How well do first-principles methods describe Ca5Au3 (I4/mcm)?

Volume. Calculations give 27.75 Å³/atom with DFT (r2SCAN), 27.27 Å³/atom with r2SCAN+rVV10 and 28.3 Å³/atom with DFT (PBE). Measurements give 27.83 Å³/atom (diffraction).